DFT results

## In2NSb (#156)
PBEsol results
density ρ: 6.467 g/cm^3
average nearest-neighbour interatomic distance: 2.340 angstrom
a-axis length: 3.878 angstrom
unit-cell parameter c: 7.203 angstrom
average nearest-neighbor distance at the 4-coordinate Sb site: 2.810 angstrom

## HgLu2S4 (#227)
PBEsol results
density ρ: 6.817 g/cm^3
average nearest-neighbour interatomic distance: 2.575 angstrom
a-axis length: 10.98 angstrom
average nearest-neighbor distance at the 4-coordinate Hg site: 2.545 angstrom

## Ru2SrAs2 (#139)
PBE results
density ρ: 7.260 g/cm^3
average nearest-neighbour interatomic distance: 2.626 angstrom
a-axis length: 4.207 angstrom
unit-cell parameter c: 11.36 angstrom
average nearest-neighbor distance at the 8-coordinate Ru site: 2.706 angstrom
measured: a = 4.171, c = 11.184 Å (ThCr2Si2-type tetragonal, powder XRD)

## InGa5N6 (#8)
PBEsol results
density ρ: 6.317 g/cm^3
average nearest-neighbour interatomic distance: 1.955 angstrom
a-axis length: 16.89 angstrom
lattice constant b: 3.232 angstrom
unit-cell parameter c: 5.271 angstrom
conventional-cell β: 90.10 °

## Ta2SrLi2Se7 (#139)
PBE results
density ρ: 5.907 g/cm^3
average nearest-neighbour interatomic distance: 2.626 angstrom
a-axis length: 5.157 angstrom
unit-cell parameter c: 21.49 angstrom
Se-site bond distance averaged over the first neighbor shell: 2.581 angstrom

## Zr2PbBaO6 (#123)
PBEsol results
density ρ: 7.170 g/cm^3
average nearest-neighbour interatomic distance: 2.249 angstrom
a-axis length: 4.164 angstrom
unit-cell parameter c: 8.322 angstrom
average nearest-neighbor distance at the 6-coordinate Zr site: 2.081 angstrom

## cubic perovskite CdCsF3
PBEsol results
density ρ: 5.616 g/cm^3
average nearest-neighbour interatomic distance: 2.421 angstrom
a-axis length: 4.471 angstrom
average nearest-neighbor distance at the 12-coordinate Cs site: 3.162 angstrom
measured: density 5.639 g/cm³ (perovskite (cubic), 298 K, X-ray), a = 4.465 Å (295 K, X-ray diffraction)

## MoHfSeTe3 (#156)
rev-vdW-DF2 results
density ρ: 7.758 g/cm^3
average nearest-neighbour interatomic distance: 2.742 angstrom
a-axis length: 3.644 angstrom
unit-cell parameter c: 13.70 angstrom
average nearest-neighbor distance at the 6-coordinate Hf site: 2.771 angstrom

## beta′-AuZn
PBEsol results
density ρ: 14.15 g/cm^3
average nearest-neighbour interatomic distance: 2.714 angstrom
a-axis length: 3.134 angstrom
average nearest-neighbor distance at the 8-coordinate Zn site: 2.714 angstrom
measured: a = 3.152 Å (CsCl type (B2))

## Mg6PdSb (Amm2)
r²SCAN results
density ρ: 3.688 g/cm^3
average nearest-neighbour interatomic distance: 2.858 angstrom
a-axis length: 4.870 angstrom
lattice constant b: 6.170 angstrom
unit-cell parameter c: 11.21 angstrom
average nearest-neighbor distance at the 8-coordinate Pd site: 2.879 angstrom

## HfGe3O8 (#10)
PBE results
density ρ: 6.921 g/cm^3
average nearest-neighbour interatomic distance: 1.939 angstrom
a-axis length: 4.574 angstrom
lattice constant b: 2.999 angstrom
unit-cell parameter c: 9.173 angstrom
conventional-cell β: 90.34 °

## Sn3ScGe4 (#221)
PBE results
density ρ: 6.022 g/cm^3
average nearest-neighbour interatomic distance: 2.878 angstrom
a-axis length: 5.756 angstrom
average nearest-neighbor distance at the 6-coordinate Ge site: 2.878 angstrom

## RhRu5 (#187)
PBEsol results
density ρ: 12.62 g/cm^3
average nearest-neighbour interatomic distance: 2.618 angstrom
a-axis length: 2.692 angstrom
unit-cell parameter c: 12.76 angstrom
average nearest-neighbor distance at the 12-coordinate Rh site: 2.679 angstrom

## CdKI3 (#221)
r²SCAN results
density ρ: 4.209 g/cm^3
average nearest-neighbour interatomic distance: 3.218 angstrom
a-axis length: 5.944 angstrom
average nearest-neighbor distance at the 6-coordinate Cd site: 2.972 angstrom

## CuBaSF (#129)
PBEsol results
density ρ: 5.735 g/cm^3
average nearest-neighbour interatomic distance: 2.490 angstrom
a-axis length: 4.037 angstrom
unit-cell parameter c: 8.952 angstrom
average nearest-neighbor distance at the 4-coordinate S site: 2.396 angstrom
measured: a = 4.123, c = 9.033 Å

## cubic perovskite TiPbO3
PBE results
density ρ: 8.051 g/cm^3
average nearest-neighbour interatomic distance: 2.149 angstrom
a-axis length: 3.969 angstrom
average nearest-neighbor distance at the 12-coordinate Pb site: 2.806 angstrom
measured: a = 3.964 Å (cubic perovskite, cubic phase); TiPbO3 (P4mm): density 7.78 g/cm³ (ceramic)

## AlBAs2 (#38)
PBE+D3(BJ) results
density ρ: 3.748 g/cm^3
average nearest-neighbour interatomic distance: 2.081 angstrom
a-axis length: 6.910 angstrom
lattice constant b: 3.647 angstrom
unit-cell parameter c: 19.79 angstrom
As-site bond distance averaged over the first neighbor shell: 2.076 angstrom

## GeSn4C (#44)
PBEsol results
density ρ: 6.030 g/cm^3
average nearest-neighbour interatomic distance: 2.482 angstrom
a-axis length: 4.021 angstrom
lattice constant b: 4.201 angstrom
unit-cell parameter c: 18.24 angstrom
Sn-site bond distance averaged over the first neighbor shell: 2.625 angstrom

## ZnCdO2 (#160)
r²SCAN results
density ρ: 6.272 g/cm^3
average nearest-neighbour interatomic distance: 2.015 angstrom
a-axis length: 3.363 angstrom
unit-cell parameter c: 17.01 angstrom
average nearest-neighbor distance at the 4-coordinate Cd site: 2.168 angstrom

## Al4AsPSb2 (#25), ordered Pm structure with 62% unlike-atom pairs
PBE results
density ρ: 3.656 g/cm^3
average nearest-neighbour interatomic distance: 2.510 angstrom

## ZnMg2Se2Te (#71)
PBEsol results
density ρ: 5.184 g/cm^3
average nearest-neighbour interatomic distance: 2.716 angstrom
a-axis length: 3.945 angstrom
lattice constant b: 5.466 angstrom
unit-cell parameter c: 11.87 angstrom
average nearest-neighbor distance at the 6-coordinate Mg site: 2.795 angstrom

## RePtSe4 (#156)
rev-vdW-DF2 results
density ρ: 8.939 g/cm^3
average nearest-neighbour interatomic distance: 2.531 angstrom
a-axis length: 3.621 angstrom
unit-cell parameter c: 11.41 angstrom
average nearest-neighbor distance at the 6-coordinate Re site: 2.554 angstrom

## α-cristobalite GeO2
PBEsol results
density ρ: 3.930 g/cm^3
average nearest-neighbour interatomic distance: 1.752 angstrom
a-axis length: 4.966 angstrom
unit-cell parameter c: 7.171 angstrom
minimum distance from Ge to any other atom: 1.752 angstrom
measured: a = 4.99, c = 7.06 Å (α-cristobalite type); GeO2 (amorphous): density 3.65 g/cm³ (293 K)

## Fe2ThH2 (#191)
r²SCAN results
density ρ: 9.434 g/cm^3
average nearest-neighbour interatomic distance: 2.038 angstrom
a-axis length: 4.265 angstrom
unit-cell parameter c: 3.863 angstrom
average nearest-neighbor distance at the 2-coordinate Fe site: 1.931 angstrom

## MgBeO2 (#156)
PBE results
density ρ: 2.822 g/cm^3
average nearest-neighbour interatomic distance: 1.749 angstrom
a-axis length: 3.023 angstrom
unit-cell parameter c: 14.57 angstrom
average nearest-neighbor distance at the 4-coordinate Mg site: 1.923 angstrom

## zinc-blende ZnSe, -2.4% axial strain in the [110] direction
PBEsol results
density ρ: 5.404 g/cm^3
average nearest-neighbour interatomic distance: 2.429 angstrom
shortest Se–neighbor distance in the first coordination shell: 2.429 angstrom
distance from selenium to the furthest atom in its first coordination sphere: 2.439 angstrom
mean strain normal to the load axis: 0.717 %
measured: unstrained ZnSe (F-43m): density 5.266 g/cm³

## Pd (I4/mmm)
PBEsol results
density ρ: 12.05 g/cm^3
average nearest-neighbour interatomic distance: 2.681 angstrom
a-axis length: 3.224 angstrom
unit-cell parameter c: 2.821 angstrom
minimum distance from Pd to any other atom: 2.681 angstrom
measured: Pd (Fm-3m): density 12 g/cm³ (near STP)

## WTiLi2O6 (#146)
PBE results
density ρ: 5.480 g/cm^3
average nearest-neighbour interatomic distance: 1.889 angstrom
a-axis length: 5.112 angstrom
unit-cell parameter c: 13.72 angstrom
average nearest-neighbor distance at the 6-coordinate Ti site: 2.003 angstrom

## ZrPbSe3 (#160)
rev-vdW-DF2 results
density ρ: 6.534 g/cm^3
average nearest-neighbour interatomic distance: 2.743 angstrom
a-axis length: 3.866 angstrom
unit-cell parameter c: 31.54 angstrom
average nearest-neighbor distance at the 3-coordinate Se site: 2.743 angstrom

## TiSi3C4 (#8)
r²SCAN results
density ρ: 3.617 g/cm^3
average nearest-neighbour interatomic distance: 1.778 angstrom
a-axis length: 9.369 angstrom
lattice constant b: 2.737 angstrom
unit-cell parameter c: 6.837 angstrom
conventional-cell β: 109.3 °

## ZnCaGe2O6 (#123)
PBEsol results
density ρ: 5.640 g/cm^3
average nearest-neighbour interatomic distance: 1.999 angstrom
a-axis length: 3.716 angstrom
unit-cell parameter c: 7.395 angstrom
average nearest-neighbor distance at the 6-coordinate Ge site: 1.855 angstrom

## LaRu3Si2 (P6/mmm)
PBEsol results
density ρ: 8.448 g/cm^3
average nearest-neighbour interatomic distance: 2.555 angstrom
a-axis length: 5.611 angstrom
unit-cell parameter c: 3.592 angstrom
average nearest-neighbor distance at the 20-coordinate La site: 3.330 angstrom
measured: a = 5.676, c = 3.558 Å (powder XRD at room temperature)